DFT results

With r²SCAN, we obtain for trigonal Ge5Sb2Te5 (No. 156) a shear modulus of elasticity of 22 GPa and a modulus of elasticity of 52 GPa.

Calculations on rhombohedral Hf3C (No. 166) with r²SCAN yield a shear modulus of elasticity of 81 GPa and a modulus of elasticity of 203 GPa.

With r²SCAN, we obtain for cubic NaCu3Ti4O12 (No. 204) a shear modulus of elasticity of 111 GPa and a modulus of elasticity of 285 GPa.

Calculations on Ta4WSe2 (I4/mmm) with r2SCAN+D4 yield a shear modulus of elasticity of 47 GPa and a modulus of elasticity of 119 GPa.

Calculations on CsLiWO4 (Cc) with r²SCAN yield a shear modulus of elasticity of 11 GPa and a modulus of elasticity of 29 GPa.

Calculations on triclinic AlF3 (No. 2) with r²SCAN yield a shear modulus of elasticity of 62 GPa and a modulus of elasticity of 130 GPa.

Calculations on monoclinic Cs2GaAlTe4 (No. 5) with r2SCAN+rVV10 yield a shear modulus of elasticity of 6 GPa and a modulus of elasticity of 17 GPa.

With r²SCAN, we obtain for monoclinic Ba3PtZrSe2S4 (No. 9) a shear modulus of elasticity of 22 GPa and a modulus of elasticity of 58 GPa.

Calculations on o-Zr3N4 with r²SCAN yield a shear modulus of elasticity of 121 GPa and a modulus of elasticity of 306 GPa. Experimentally, Zr3N4 (Pnma) has a Young's modulus of 171.5 GPa (film, mean of five paired hardness and modulus readings).

Calculations on CuGeSiO5 (P21/c) with r2SCAN+U+rVV10 yield a shear modulus of elasticity of 44 GPa and a modulus of elasticity of 113 GPa.

With r²SCAN, we obtain for monoclinic MgHf2Ti3N6 (No. 12) a shear modulus of elasticity of 190 GPa and a modulus of elasticity of 459 GPa.

With r²SCAN, we obtain for orthorhombic Sc2Pt11Bi4 (No. 38) a shear modulus of elasticity of 36 GPa and a modulus of elasticity of 95 GPa.

With r²SCAN, we obtain for tetragonal Li3BiSn2O8 (No. 96) a shear modulus of elasticity of 53 GPa and a modulus of elasticity of 129 GPa.

With r2SCAN+rVV10, we obtain for trigonal HgMo2Te4 (No. 164) a shear modulus of elasticity of 24 GPa and a modulus of elasticity of 59 GPa.

Calculations on monoclinic Mg2BeGa4Al2Te12 (No. 5) with r²SCAN yield a shear modulus of elasticity of 19 GPa and a modulus of elasticity of 49 GPa.

With r²SCAN, we obtain for ThCr2Si2-type LaCo2P2 (I4/mmm) a shear modulus of elasticity of 64 GPa and a modulus of elasticity of 163 GPa.

Calculations on tetragonal Ni12In2AlTe2 (No. 107) with r²SCAN yield a shear modulus of elasticity of 63 GPa and a modulus of elasticity of 164 GPa.

With r2SCAN+rVV10, we obtain for monoclinic W2Te2SeS (No. 14) a shear modulus of elasticity of 32 GPa and a modulus of elasticity of 79 GPa.

With r²SCAN, we obtain for orthorhombic Ca2HfO4 (No. 26) a shear modulus of elasticity of 66 GPa and a modulus of elasticity of 170 GPa.

With GGA-PBEsol, we obtain for La4Ge4O5N6 (P213) a shear modulus of elasticity of 39 GPa and a modulus of elasticity of 105 GPa.

With r²SCAN, we obtain for tetragonal TaW8 (No. 139) a shear modulus of elasticity of 148 GPa and a modulus of elasticity of 383 GPa.

Calculations on monoclinic Be3Ga2Si6O18 (No. 5) with r²SCAN yield a shear modulus of elasticity of 49 GPa and a modulus of elasticity of 117 GPa.

With GGA-PBEsol, we obtain for ZrMo3N6 (P63/mcm) a shear modulus of elasticity of 149 GPa and a modulus of elasticity of 383 GPa.

Calculations on orthorhombic AgInGeS4 (No. 33) with r²SCAN yield a shear modulus of elasticity of 14 GPa and a modulus of elasticity of 37 GPa.

Calculations on rhombohedral Hf3Pt2C2 (No. 166) with r²SCAN yield a shear modulus of elasticity of 76 GPa and a modulus of elasticity of 201 GPa.

With r2SCAN+rVV10, we obtain for 4H-SnS2 a shear modulus of elasticity of 23 GPa and a modulus of elasticity of 57 GPa.

With r²SCAN, we obtain for cubic Nd3InB24 (No. 229) a shear modulus of elasticity of 112 GPa and a modulus of elasticity of 276 GPa.

With r2SCAN+D4, we obtain for triclinic C32H34BO4N (No. 1) a shear modulus of elasticity of 3 GPa and a modulus of elasticity of 8 GPa.

With r²SCAN, we obtain for orthorhombic KLiTa4Te3 (No. 63) a shear modulus of elasticity of 19 GPa and a modulus of elasticity of 50 GPa.

Calculations on hexagonal NaBeAs (No. 194) with r2SCAN+rVV10 yield a shear modulus of elasticity of 39 GPa and a modulus of elasticity of 92 GPa.

With r²SCAN, we obtain for Ti2WO (P4/nmm) a shear modulus of elasticity of 106 GPa and a modulus of elasticity of 271 GPa.

With r2SCAN+D4, we obtain for Pt2Te3 (R-3m) a shear modulus of elasticity of 35 GPa and a modulus of elasticity of 89 GPa.